We ran LDA on Nb6AlGa (space group Amm2) (remark: doubtful: it includes the strain energy of another functional's geometry) and found that its formation energy is -0.18 eV/atom.

When copper metasilicate (CuSiO3) (space group Pmma) ((001)-plane biaxial strain: -1.6%) is calculated with r2SCAN+D3(BJ) (remark: not the ground state; doubtful), the hole mass (harmonic mean over directions) is 2.063 m_e.

When Ga2Hf2Nb (space group P4/mbm) is calculated with BLYP, the density of states within about 0.2 eV of the Fermi level is 0.875 states/eV per atom.

When Sc3YN2 (space group P63/mmc) (+2.4% biaxial strain in the (0001) plane) is calculated with PET-MAD-S 1.6 (machine-learned potential), the energy relative to the unstrained cell is 14.41 meV/atom and the mean in-plane stress, positive in tension is 5.514 GPa.

We ran r²SCAN on CsCrS2 (space group Immm) (spins ferromagnetic) and found that its formation energy is -1.12 eV/atom.

We ran evGW0@r2SCAN on ordered Ga0.2Al0.8N (space group I-4) (+1% [110] uniaxial strain) and found that its calculated band gap is 4.79 eV.

We ran PBEsol on SiV2 (space group I4/mcm) and found that its calculated band gap is 0.00 eV.

When B2 RuV (space group Pm-3m) (+2.4% axial strain along [111] at fixed cross-section) is calculated with HSE06, the calculated band gap is 0.00 eV. In experiments on unstrained RuV (CsCl type, Pm-3m), the band gap is 0 eV (a metal, no gap).

We ran PET-OMat-S+D3(BJ) (machine-learned potential) on C5H8Cl8Ta2O5 (space group P21/c) and found that its lowest optical phonon at the zone centre (negative if imaginary) is 20.40 cm⁻¹.

We ran r²SCAN on ordered BaIn1.5Ga0.5O4 (space group P3) and found that its formation energy is -2.06 eV/atom.

When KS2Y (space group R-3m) is calculated with HSE06, the volume is 25.9 Å³/atom. When it is measured, the volume is 25.54 Å³/atom (293 K, diffraction).

When Mn3Pt5 (space group P4/mmm) is calculated with PET-OMat-S (machine-learned potential) (remark: not the ground state), the bulk modulus is 159 GPa.